First-principles data

formula, space group, system, theory, remark, conduction band minimum below the vacuum level [eV], experiment
MgC2(001) surface, I4/mmm, film 14.1 angstroms in thickness, SCAN, -, 4.57, -
Ga2S2Se, Cc, "(010) surface, 6.6 Å film", DFT-PBEsol, -, 3.97, -
TiWO5(100) surface, Pmn21, film 5.7 angstroms in thickness, vdW-DF-C09, -, 5.14, -
BaCd2CTe(11-20) surface, P3m1, film 8.8 angstroms in thickness, DFT-HSE06, -, 2.99, -
WZ AlAs(11-20) surface, -, film 8.0 angstroms in thickness, PBE0@PBE, -, 3.28, "AlAs (zincblende, F-43m): electron affinity 3.5 eV (298 K)"
ZnO, -, "(110) slab, around 9 angstroms thick, outermost zinc swapped out for magnesium", DFT-PBEsol, -, 3.52, -
monoclinic InSe, -, "atomically thin sheet, 2 layers thick", PBE+D3, -, 4.01, "InSe (layered, R3m): electron affinity 4.45 eV (few layers)"
HgMgTe2(11-20) surface, R3m, film 6.9 angstroms in thickness, DFT (LDA), -, 4.26, -
Sb4Se3Te3(110) surface, P-1, film 7.0 angstroms in thickness, DFT-HSE06, -, 4.09, -
CaBiS2F, P4/nmm, "sheet, 1 layer", PBEsol+D3(BJ), -, 4.30, -
Ga3Al2P2As3(100) surface, Imm2, film 8.0 angstroms in thickness, PBEsol+D3(BJ), "doubtful: the k-points may have missed a band edge, or a crossing of bands", 4.15, -
InAl2Sb3(100) surface, Imm2, film 8.9 angstroms in thickness, PBEsol+D3(BJ), -, 3.85, -